K2NiF4-type Ca2GeO4 (I4/mmm)
functional: HSE06
volume: 11.7 Å³/atom
experimental value: Ca2GeO4 (Pnma): volume = 14.46 Å³/atom (295 K, diffraction)

Ag2CaS2 (P-3m1)
functional: PET-OMat-S (machine-learned potential)
volume: 21.0 Å³/atom

ferroelectric NbLiO3
functional: PBEsol
volume: 10.5 Å³/atom
experimental value: volume = 10.63 Å³/atom (293 K, diffraction)

Cs2IrClBr5 (I4mm)
functional: r2SCAN
volume: 33.8 Å³/atom

CdAg2SiSe2Te2 (Fmm2)
functional: r2SCAN
volume: 28.6 Å³/atom

SrCa4Bi2O2 (Pmm2)
functional: SevenNet-0 (machine-learned potential)
volume: 25.9 Å³/atom

Zn2ScAs2 (P-3m1)
functional: PBEsol
volume: 18.5 Å³/atom

ZnCd4S4Te (I-4m2)
functional: r2SCAN
volume: 25.8 Å³/atom